Computed values

With r²SCAN, we obtain for NiHf<sub>11</sub>O<sub>24</sub> in #1 a shear modulus of 98 GPa and a Young's modulus of 256 GPa.
Calculations on ThCN in #12 (spin-restricted) with r²SCAN yield a shear modulus of 36.7 GPa and a Young's modulus of 98.8 GPa.
Calculations on K7Ga9S16 in P-1 with r2SCAN+rVV10 yield a shear modulus of 16 GPa and a Young's modulus of 41 GPa.
With r²SCAN, we obtain for Zn<sub>2</sub>GaPN<sub>4</sub> in #7 a shear modulus of 109 GPa and a Young's modulus of 277 GPa.
With r²SCAN, we obtain for NiAl3 in Pnma a shear modulus of 74 GPa and a Young's modulus of 185 GPa. In experiments on it, the Young's modulus is 143 GPa.
Calculations on Zn5InTe6 in R3m with r²SCAN yield a shear modulus of 21 GPa and a Young's modulus of 55 GPa.
With r²SCAN, we obtain for Ba3PdGe2 in Cmcm a shear modulus of 12 GPa and a Young's modulus of 33 GPa.
Calculations on Rb<sub>5</sub>Ce<sub>2</sub>GdS<sub>8</sub> in #12 with r2SCAN+rVV10 yield a shear modulus of 20 GPa and a Young's modulus of 52 GPa.
Calculations on Zr<sub>8</sub>O<sub>8</sub>TeSe<sub>3</sub>S<sub>4</sub> in #99 with r2SCAN+rVV10 yield a shear modulus of 51 GPa and a Young's modulus of 125 GPa.
Calculations on CuAu-type NiPt with r²SCAN yield a shear modulus of 100 GPa and a Young's modulus of 263 GPa.
With r2SCAN+rVV10, we obtain for BaAuC8 in Pmmm a shear modulus of 74 GPa and a Young's modulus of 183 GPa.
With r²SCAN, we obtain for BaTh2W6Si6C3 in Cmmm a shear modulus of 122 GPa and a Young's modulus of 302 GPa.
Calculations on Ba<sub>12</sub>Ga<sub>3</sub>AlTe<sub>2</sub>O<sub>24</sub> in #38 with r2SCAN+rVV10 yield a shear modulus of 40 GPa and a Young's modulus of 105 GPa.
Calculations on Ca<sub>9</sub>W<sub>2</sub>O<sub>9</sub> in #139 with r²SCAN yield a shear modulus of 85 GPa and a Young's modulus of 209 GPa.
With r2SCAN+rVV10, we obtain for Sr<sub>4</sub>IrO<sub>6</sub> in #167 a shear modulus of 54 GPa and a Young's modulus of 139 GPa.
With r2SCAN+rVV10, we obtain for wurtzite BP in P63mc a shear modulus of 175 GPa and a Young's modulus of 391 GPa. In experiments on BP (F-43m), the shear modulus is 157 GPa (polycrystal, derived from nanoindentation modulus and X-ray bulk modulus) and the Young's modulus is 362 GPa (polycrystal, nanoindentation).